Relaxed structures from a DFT study of Co on In's site in InP (F-43m)

They can include metastable forms and reference structures, such as a clean host or a free molecule. Learned potentials proposed many of the starting structures, and made any amorphous part.

A periodic cell (CoIn26P27, charge -4, net moment 2 μB), relaxed in DD-RSH-CAM with forces of up to 0.16 eV/Å left:
54
Lattice="-8.8286 0 8.8286 0 8.8286 8.8286 -8.8286 8.8286 0" pbc="T T T"
P -4.423 4.42 4.406
P -7.362 7.359 4.39
P -10.306 10.302 4.398
In -2.946 2.955 5.882
In -5.896 5.899 5.885
In -8.823 8.832 5.875
P -7.358 4.397 7.346
P -4.405 7.358 7.349
P -7.36 10.314 7.349
P -10.304 7.36 7.354
P -13.258 10.302 7.351
P -10.304 13.265 7.353
In -8.829 5.869 8.828
In -11.782 8.832 8.836
In -5.879 8.834 8.819
In -8.827 11.791 8.83
In -14.768 11.729 8.873
In -11.73 14.776 8.878
P -16.286 10.199 10.197
P -10.192 16.301 10.186
P -10.31 4.396 10.299
P -13.266 7.358 10.297
P -7.362 7.359 10.293
P -10.306 10.314 10.298
P -4.409 10.308 10.293
P -13.245 13.245 10.281
P -7.361 13.273 10.296
In -14.767 8.882 11.718
In -17.611 11.728 11.717
In -8.886 14.778 11.718
In -11.729 17.618 11.71
In -11.769 5.897 11.763
In -5.89 5.882 11.768
In -8.835 8.833 11.779
In -11.785 11.777 11.787
In -5.896 11.782 11.761
P -13.254 10.281 13.231
P -7.362 10.307 13.249
P -16.205 13.244 13.242
P -10.295 13.258 13.233
P -13.25 16.204 13.236
P -10.305 7.356 13.253
In -11.745 8.872 14.738
In -8.877 11.748 14.74
In -14.698 11.776 14.7
In -11.777 14.714 14.709
In -17.604 14.777 14.758
In -14.775 17.618 14.76
P -10.253 10.246 16.232
P -13.254 13.258 16.191
P -16.3 16.303 16.299
Co -8.887 8.894 17.605
In -11.745 11.748 17.609
In -14.766 14.778 17.601

A periodic cell (CoIn26P27, charge -3, net moment 1 μB), relaxed in DD-RSH-CAM:
54
Lattice="-8.8286 0 8.8286 0 8.8286 8.8286 -8.8286 8.8286 0" pbc="T T T"
P -4.431 4.41 4.397
P -7.378 7.362 4.382
P -10.313 10.305 4.394
In -2.947 2.956 5.881
In -5.91 5.901 5.867
In -8.828 8.834 5.875
P -7.364 4.393 7.334
P -10.312 7.356 7.346
P -4.411 7.353 7.338
P -13.261 10.306 7.345
P -7.36 10.319 7.343
P -10.309 13.272 7.348
In -8.842 5.865 8.814
In -11.782 8.834 8.831
In -5.886 8.832 8.811
In -8.832 11.793 8.825
Co -8.781 0.089 8.871
In -14.751 11.752 8.863
In -11.731 14.784 8.874
P -16.249 10.252 10.236
P -10.204 16.312 10.173
P -10.322 4.393 10.292
P -7.365 7.344 10.292
P -13.275 7.362 10.281
P -10.313 10.32 10.298
P -4.413 10.3 10.292
P -13.24 13.254 10.283
P -7.372 13.277 10.288
In -11.788 5.901 11.747
In -14.756 8.876 11.731
In -17.624 11.752 11.734
In -5.914 11.777 11.744
In -8.903 14.78 11.707
In -11.732 17.609 11.71
In -8.845 8.832 11.771
In -11.784 11.786 11.794
In -14.71 14.711 11.775
P -10.315 7.352 13.248
P -13.252 10.287 13.236
P -7.365 10.299 13.247
P -10.279 13.249 13.237
P -16.202 13.254 13.244
P -13.24 16.2 13.245
In -11.736 8.891 14.749
In -14.693 11.787 14.702
In -11.775 14.694 14.71
In -8.895 11.715 14.754
In -17.609 14.783 14.756
In -14.773 17.609 14.755
P -13.248 13.25 16.207
P -10.204 10.181 16.282
P -16.307 16.31 16.283
In -11.733 11.715 17.592
In -14.777 14.778 17.587

A periodic cell (CoIn26P27, charge -3, net moment 1 μB), relaxed in DD-RSH-CAM:
54
Lattice="-8.8286 0 8.8286 0 8.8286 8.8286 -8.8286 8.8286 0" pbc="T T T"
P -4.431 4.422 4.399
P -7.364 7.367 4.403
P -10.317 10.306 4.401
In -2.949 2.964 5.879
In -5.896 5.899 5.884
In -8.838 8.843 5.872
P -7.361 4.403 7.347
P -4.412 7.366 7.346
P -13.256 10.308 7.34
P -7.363 10.31 7.35
P -10.311 13.274 7.347
P -10.306 7.36 7.352
Co -8.835 0.029 8.821
In -8.83 5.876 8.827
In -11.786 8.845 8.82
In -5.884 8.832 8.82
In -8.843 11.795 8.814
In -14.746 11.745 8.856
In -11.742 14.76 8.857
P -16.265 10.224 10.218
P -10.231 16.285 10.222
P -10.309 4.401 10.297
P -13.254 7.366 10.293
P -7.361 7.357 10.296
P -10.308 10.312 10.294
P -4.419 10.308 10.291
P -13.246 13.244 10.282
P -7.372 13.27 10.285
In -2.924 8.812 11.736
In -14.749 8.866 11.738
In -17.63 11.741 11.739
In -8.867 14.761 11.734
In -11.773 5.897 11.762
In -8.838 8.832 11.771
In -11.783 11.784 11.78
In -5.904 11.783 11.753
In -14.712 14.698 11.773
P -10.312 7.365 13.245
P -13.25 10.296 13.237
P -7.367 10.308 13.237
P -16.203 13.244 13.237
P -10.292 13.249 13.238
P -13.248 16.198 13.238
In -5.922 8.813 14.731
In -11.748 8.866 14.736
In -8.864 11.747 14.739
In -14.708 11.784 14.7
In -11.778 14.702 14.708
In -17.631 14.759 14.741
P -10.239 10.238 16.246
P -13.248 13.246 16.195
P -16.263 16.283 16.253
In -11.745 11.746 17.623
In -14.753 14.76 17.618

A periodic cell (CoIn26P27, charge +1, net moment 1 μB), relaxed in DD-RSH-CAM with forces of up to 0.11 eV/Å left:
54
Lattice="-8.8286 0 8.8286 0 8.8286 8.8286 -8.8286 8.8286 0" pbc="T T T"
In -5.893 2.96 2.939
In -8.846 5.926 2.931
P -4.412 4.413 4.415
P -7.352 7.359 4.412
P -10.299 10.296 4.42
In -2.938 2.961 5.889
In -11.771 5.885 5.888
In -5.887 5.894 5.884
In -8.825 8.832 5.89
P -7.358 4.398 7.352
P -10.295 7.345 7.36
P -4.415 7.361 7.353
P -13.235 10.294 7.36
P -7.36 10.302 7.362
P -10.294 13.261 7.363
In -5.916 2.912 8.827
In -14.727 5.928 8.811
In -8.83 5.872 8.83
In -2.926 5.933 8.835
In -11.765 8.83 8.832
In -5.89 8.834 8.831
In -8.824 11.795 8.833
Co -8.826 17.63 8.829
P -16.255 10.209 10.232
P -10.306 4.396 10.303
P -7.361 7.346 10.297
P -13.244 7.359 10.305
P -10.294 10.302 10.297
P -4.417 10.299 10.301
P -13.246 13.23 10.288
P -7.355 13.265 10.3
P -10.244 16.253 10.255
In -17.652 11.74 11.741
In -11.772 5.896 11.773
In -5.89 5.884 11.766
In -8.828 8.834 11.769
In -2.93 8.831 11.754
In -14.732 8.866 11.754
In -11.766 11.782 11.77
P -10.303 7.361 13.246
P -13.24 10.297 13.244
P -7.357 10.298 13.243
P -16.197 13.23 13.239
P -10.289 13.231 13.249
P -13.243 16.18 13.242
In -8.815 5.931 14.729
In -5.902 8.829 14.727
In -11.747 8.869 14.741
In -8.851 11.736 14.745
In -14.716 11.782 14.718
P -13.235 13.229 16.195
P -16.231 16.252 16.241
P -10.223 10.206 16.265
In -11.743 11.737 17.639

A periodic cell (CoIn26P27, charge +2), relaxed in r2SCAN+rVV10:
54
Lattice="-8.8286 0 8.8286 0 8.8286 8.8286 -8.8286 8.8286 0" pbc="T T T"
In -2.905 2.913 0.035
In -5.911 5.924 0.018
In -2.935 0.037 2.939
In -0.034 2.916 2.914
In -5.883 2.973 2.942
In -8.812 5.925 2.923
In -2.953 5.9 2.949
In -5.928 8.829 2.902
P -4.413 4.421 4.414
P -7.364 7.37 4.42
P -10.295 10.292 4.433
In -5.895 0.037 5.889
In -8.795 2.913 5.916
In -2.947 2.972 5.885
In -11.763 5.877 5.895
In -5.878 5.9 5.876
In -0.021 5.923 5.905
In -8.828 8.831 5.911
In -5.886 11.772 5.889
P -7.361 4.421 7.362
P -10.302 7.35 7.359
P -4.416 7.369 7.364
P -13.23 10.291 7.361
P -7.353 10.304 7.358
P -10.288 13.244 7.369
In -5.92 2.916 8.793
In -8.828 5.907 8.829
In -2.921 5.924 8.808
In -11.752 8.832 8.829
In -5.904 8.833 8.828
In -8.828 11.762 8.828
Co -8.824 17.587 8.833
P -16.415 10.099 10.073
P -10.142 16.381 10.143
P -10.292 4.421 10.297
P -13.24 7.369 10.293
P -7.353 7.351 10.301
P -10.301 10.305 10.3
P -4.425 10.291 10.298
P -13.245 13.228 10.293
P -7.369 13.246 10.29
In -8.829 8.832 11.746
In -5.893 5.879 11.763
In -11.77 11.77 11.771
P -10.291 7.369 13.238
P -13.242 10.295 13.246
P -7.36 10.292 13.226
P -16.19 13.228 13.242
P -10.292 13.227 13.247
P -13.241 16.162 13.245
In -11.728 8.828 14.754
P -13.236 13.227 16.197
P -16.346 16.381 16.341
P -10.065 10.089 16.418
